According to WC, Cu2SnS3 (space group Cc) (+2.4% biaxial strain in the (001) plane) has a calculated band gap of 0.00 eV.
At the PET-OMat-S (machine-learned potential) level, ordered Sn₁.₅Ge₀.₅C (space group P6₃mc) (under biaxial strain of -1.5% in the (0001) plane) shows an energy difference ΔE with respect to the unstrained lattice of 1.831 meV atom⁻¹ and an average in-plane stress (tensile positive) of -0.295 GPa.
At the DFT-r2SCAN level, Ba₂BiNbO₆ (space group Amm2) (remark: doubtful) shows a me* of 3.89 m_e.
According to PET-OMat-S (machine-learned potential), HfMoCN (space group Pm) (under biaxial strain of +0.5% in the (001) plane) has an average volume per atom of 12.0 Å^3/atom.
Measurements on KNbO3 (R3m) at ambient pressure find a highest zone-centre phonon of 600 cm⁻¹ (A1(TO) frequency). At the DFT-r2SCAN level, rhombohedral KNbO₃ (space group R3m) (pressure: 6 GPa) (remark: without LO-TO splitting) shows a highest phonon wavenumber at q = 0 (without LO–TO splitting) of 585 cm-1.
At the rSCAN level, a free-standing 2D crystal of C (ΔL/L0 = +1% along the in-plane direction orthogonal to a shortest lattice vector, other dimensions clamped) shows a minimum optical phonon frequency ω_min at the Γ point (imaginary modes negative) of 897.8 cm-1.
According to rVV10, W4S2Se3Te3 (space group P3m1) has a single-crystal elastic constant C44 of 15.04 GPa and a ν (Hill average) of 0.232.
According to DFT-PBEsol, W2Mo2SeTe7 (space group Pm) has a calculated band gap of 0.00 eV.
According to DFT-PBEsol, ScTaO₄ (space group Pc) (under biaxial strain of +1% in the (010) plane) has an energy difference ΔE with respect to the unstrained lattice of 1.592 meV atom⁻¹ and an average in-plane stress (tensile positive) of 2.504 GPa.
At the SevenNet-l3i5 (machine-learned potential) level, TiWCN (space group R3m) (remark: without LO-TO splitting) shows a highest phonon wavenumber at q = 0 (without LO–TO splitting) of 656 cm-1.
According to DFT-PBE, BaZnOSe (space group Pm) (under biaxial strain of -3% in the (001) plane) has an average volume per atom of 22.5 Å^3/atom.
At the DFT-PBEsol level, rock-salt InSb (space group Fm-3m) (uniaxial [111] strain of +1%, laterally clamped) (remark: doubtful: the k-mesh, or the interpolation on it, may be too coarse) shows a N(E) within ~0.2 eV of EF of 0.625 states/eV per atom and an avg. Fermi velocity vF of 10.01 10⁵ m/s.
As measured, unstrained CrSb2 (marcasite/loellingite type, Pnnm) has an ordered moment of 1.94 μB (for Cr, 4 K, neutron diffraction). According to TPSS, marcasite-type CrSb₂ (at the lattice parameters of NiSb₂) has a N(E) within ~0.2 eV of EF of 0.582 states/eV per atom, an electron spin polarization in an energy window around EF of 14.92 % and a maximum site-projected spin moment of 2.657 μB.
According to PW91, ordered Ba₀.₅Sr₀.₅TiO₃ (space group Amm2) (at the lattice parameters of BaSrHf₂O₆) has a harmonic mean of the directional hole effective masses of 1.374 m_e.
According to HSE06@PBE, a sheet of BiSbS3 has a calculated band gap of 1.40 eV.
According to MACE-MPA-0 (machine-learned potential), Sc₃Co₂Ge₃ (space group Cmcm) (+2% (001) biaxial strain, out-of-plane dimension fixed) has an energy difference ΔE with respect to the unstrained lattice of 9.743 meV atom⁻¹ and an average in-plane stress (tensile positive) of 4.506 GPa.
At the DFT-PBE level, LiIr₂Tl (space group P6₃/mmc) shows a calculated band gap of 0.00 eV.
At the DFT-PBE level, LiRhIn₂ (space group Fm-3m) shows a compression modulus of 90 GPa.
At the PET-MAD-S 1.6 (machine-learned potential) level, SrHfBi₂Sb₂ (space group Aem2) (under biaxial strain of +1.5% in the (100) plane) shows an energy difference ΔE with respect to the unstrained lattice of 4.258 meV atom⁻¹ and an average in-plane stress (tensile positive) of 1.474 GPa.
According to DFT-PBEsol, CuZn3O4 (space group Cm) has a heat of formation of -1.17 eV atom⁻¹.
According to DFT-PBE, Li₃PS₂Se₂ (space group P-42₁m) (Cmm2 atomic arrangement with 29% mixed pairs) has a me* of 0.71 m_e.
At the PET-MAD-S 1.6 (machine-learned potential) level, ordered Ge₀.₅Sn₀.₅S₀.₅Se₀.₅ (space group P4/mmm) shows an average volume per atom of 23.7 Å^3/atom.
Experimentally, Na6S2O8FCl (Fm-3m) has a = 10.1 Å (sulfohalite, powder X-ray diffraction) and a density of 2.5 g/cm³ (sulphohalite). At the DFT-PBEsol level, sulphohalite (Na₆S₂O₈FCl) shows a lattice parameter a of 10.08 Å, a D_calc of 2.497 g/cm3 and an average nearest-neighbor distance ⟨dNN⟩ of 1.858 Å.
At the PET-OMAD-S (machine-learned potential) level, ordered Ba₀.₅Ca₀.₅Mg₂As₂ (space group P2/m) (under biaxial strain of -1.6% in the (001) plane) shows an energy difference ΔE with respect to the unstrained lattice of 3.907 meV atom⁻¹ and an average in-plane stress (tensile positive) of -1.625 GPa.